Q: What does DFT-r2SCAN give for LaAgTiO₄ (space group P4/nmm)?
A: The calculated Eg is 1.86 eV.

Task: estimate the DFT-PBEsol result for MnPd₁₁ (space group Immm) (ferromagnetic configuration).
Answer: calculated Eg 0.00 eV

Task: estimate the DFT-PBEsol result for SnGe₄Si₇ (space group Cm) (biaxial ε∥ = -3%, (010) plane).
Answer: E_strain 22.47 meV atom⁻¹ and mean in-plane stress (negative in compression) -5.406 GPa

Q: What does DFT-r2SCAN give for padmaite (PdBiSe)?
A: The calculated Eg is 0.00 eV.
Experiment gives PdBiSe (P213) a band gap of 0 eV (a metal, no gap).

Task: estimate the DFT-PBEsol result for antiperovskite Sc₃InN (space group Pm3̄m) (under an applied pressure of 4.5 GPa).
Answer: calculated Eg 0.00 eV

Task: estimate the r²SCAN+D3(BJ) result for HfTe (space group P4/nmm) (biaxial ε∥ = +1.2%, (001) plane).
Answer: calculated Eg 0.00 eV

Q: What does vdW-DF-C09 give for VSn₂Se₆ (space group C2/m) (uniaxial [010] strain of +2%)?
A: The net magnetic moment μ is 0.13 μB per atom.

Q: What does PET-OMat-S (machine-learned potential) give for Fe₅Pt₄Co (space group P4/mmm)?
A: The Voigt–Reuss–Hill shear modulus is 79.02 GPa, the Young's modulus (Voigt–Reuss–Hill average) is 209.0 GPa, the c11 is 312.1 GPa, the c12 is 93.11 GPa, the c13 is 169.9 GPa and the c33 is 280.8 GPa.

Task: estimate the DFT-r2SCAN result for BaSrMgGa₂As₄ (space group Cm) (remark: doubtful: the gap is so narrow that the bands may be crossed or inverted).
Answer: calculated lowest direct band-gap energy E_dir 0.456 eV

Task: estimate the GLLB-SC result for Mg4SnSiO8 (space group P3m1).
Answer: effective mass of electrons 0.54 m_0

Task: estimate the rev-vdW-DF2 result for ordered WZrS₂.₅Se₁.₅ (space group P3m1).
Answer: electronic density of states near the Fermi level (within about 0.4 eV) 0.354 states/eV per atom

Q: What does rev-vdW-DF2 give for titanium(IV) selenide (space group R3̄m)?
A: The heat of formation is -1.14 eV atom⁻¹.

Task: estimate the DFT-HSE06 result for LuScH₄F₂ (space group I4/mmm).
Answer: heat of formation -1.61 eV atom⁻¹

Q: What does PET-MAD-S 1.6 (machine-learned potential) give for Ti4GaSn (space group P-6m2) (+1% biaxial strain in the (0001) plane)?
A: The E_strain is 3.020 meV atom⁻¹ and the mean in-plane stress (negative in compression) is 2.724 GPa.

Q: What does DFT-PBEsol give for MgC2 (space group P42/mnm) (+1.6% biaxial strain in the (001) plane, other dimensions held)?
A: The median energy of optical excitations is 6.411 eV, the E_strain is 4.420 meV atom⁻¹ and the mean in-plane stress (negative in compression) is 3.695 GPa.

Task: estimate the DFT-PBEsol result for Y₂Fe₂In (space group Cmmm).
Answer: lowest zone-center optical phonon frequency (negative if imaginary) 107.3 1/cm

Task: estimate the DFT-r2SCAN result for CaTiGe₂O₇ (space group C2).
Answer: heat of formation -2.58 eV atom⁻¹

Task: estimate the PET-OMat-S (machine-learned potential) result for VMnFeGa (space group F4̄3m) (uniaxial [111] strain of +1.2%).
Answer: E_strain 1.485 meV atom⁻¹ and applied uniaxial stress (σ > 0 for tension) 3.313 GPa

Task: estimate the PET-OMat-S (machine-learned potential) result for MnCo₄Ga₃ (space group Pmmm) ((100) in-plane biaxial strain of +2.4%, no out-of-plane cell relaxation).
Answer: E_strain 14.79 meV atom⁻¹ and mean in-plane stress (negative in compression) 7.728 GPa

Q: What does MACE-MPA-0 (machine-learned potential) give for Ga2AlN3 (space group Cm) (Cm order with 50% unlike pairs)?
A: The heat of formation is -0.84 eV atom⁻¹.

Task: estimate the DFT-PBEsol result for BaZn₂O₃ (space group Immm) (using the SrZn₂O₃ cell parameters).
Answer: calculated lowest direct band-gap energy E_dir 2.092 eV

Task: estimate the DFT-PBEsol result for Li₂Ta₂SeO₃ (space group P3m1).
Answer: hole conductivity effective mass (directional harmonic mean) 0.748 m_0

Task: estimate the DFT-HSE06 result for IrCo4Ag (space group P3m1).
Answer: net magnetic moment μ 1.44 μB per atom

Q: What does SevenNet-0 (machine-learned potential) give for bismuth nickel oxide (space group R3̄c)?
A: The V/N is 11.4 Å³ per atom.

Task: estimate the MS-B86bl result for FePd₃B₄ (space group Pmm2) (++− spin pattern) (remark: doubtful).
Answer: energy referenced to the calculation started from parallel spins 3.192 meV per Fe atom

Task: estimate the DFT-HSE06 result for magnesium metagermanate (space group R3) (biaxial ε∥ = -2.4%, (0001) plane).
Answer: V/N 9.1 Å³ per atom
Experiment gives unstrained MgGeO3 (C2/c) a volume of 10.88 Å³/atom (293 K, diffraction).

Task: estimate the vdW-DF-cx result for NpIr2Si2 (space group P4/nmm) (+0.75% uniaxial strain along [001]) (remark: not the ground state).
Answer: net magnetic moment μ 0.68 μB per atom

Task: estimate the DFT-r2SCAN result for Hf2MnNi3 (space group R-3m).
Answer: electronic density of states near the Fermi level (within about 0.2 eV) 0.666 states/eV per atom, spin polarisation in the vicinity of the Fermi level -24.38 % and highest spin magnetic moment among all atomic sites 3.123 μ_B

Task: estimate the DFT-HSE06 result for NiPdSn₂ (space group P2₁/m).
Answer: heat of formation -0.36 eV atom⁻¹

Task: estimate the DFT-HSE06 result for NbV₅ (space group P3̄m1) (remark: doubtful: it includes the strain energy of another functional's geometry).
Answer: heat of formation 0.04 eV atom⁻¹

Q: What does PET-OMat-S (machine-learned potential) give for CaRuC (space group P4/nmm)?
A: The V/N is 19.1 Å³ per atom.

Task: estimate the SCAN result for wurtzite indium mononitride (biaxial ε∥ = +0.75%, (0001) plane).
Answer: E_strain 0.956 meV atom⁻¹ and mean in-plane stress (negative in compression) 1.742 GPa